Q: What does SevenNet-l3i5+D3(BJ) (machine-learned potential) give for rhombohedral YI3 (R-3, rhombohedral)?
A: The E_f is -1.74 eV/atom.
As measured, it has a formation enthalpy of -573.2 kJ/mol.

Task: estimate the MACE-MPA-0 (machine-learned potential) result for orthorhombic HfTaZr2Nb4W4 (Pmm2, orthorhombic).
Answer: E_f -0.02 eV/atom

Task: estimate the GGA-PBE result for Ge7Si5 (Cm).
Answer: E_f 0.03 eV/atom

Q: What does MACE-MPA-0 (machine-learned potential) give for Sn3Si2GeO12 (P2)?
A: The E_f is -2.03 eV/atom.

Task: estimate the LDA result for trigonal In3Al3P3Sb2As (P31m, trigonal).
Answer: E_f -0.20 eV/atom

Q: What does GGA-PBEsol give for BaCu2S2 (I4/mmm)?
A: The E_f is -1.00 eV/atom.

Q: What does PET-OMat-S (machine-learned potential) give for orthorhombic ordered TiVSi1.5Ge0.5 (Fmm2, orthorhombic)?
A: The E_f is -0.38 eV/atom.

Q: What does RPBE give for c-BN (remark: doubtful: it includes the strain energy of another functional's geometry)?
A: The E_f is -1.03 eV/atom.
In the lab, BN (F-43m) shows a formation enthalpy of -266.9 kJ/mol, or -1.383 eV/atom (powder, 298.15 K, fluorine bomb calorimetry).

Q: What does WC give for Sr5Si2Se (P4/mmm) (remark: doubtful: it includes the strain energy of another functional's geometry)?
A: The E_f is -0.73 eV/atom.

Task: estimate the GGA-PBE result for cubic Y4P3N (Pm-3m, cubic).
Answer: E_f -1.46 eV/atom

Task: estimate the GGA-PBEsol result for monoclinic ordered Na2Si0.5Ge0.5O3 (Cm, monoclinic) (remark: doubtful: it includes the strain energy of another functional's geometry).
Answer: E_f -2.11 eV/atom

Q: What does AM05 give for orthorhombic W2CoNi (Pmmm, orthorhombic) (remark: doubtful: it includes the strain energy of another functional's geometry)?
A: The E_f is 0.01 eV/atom.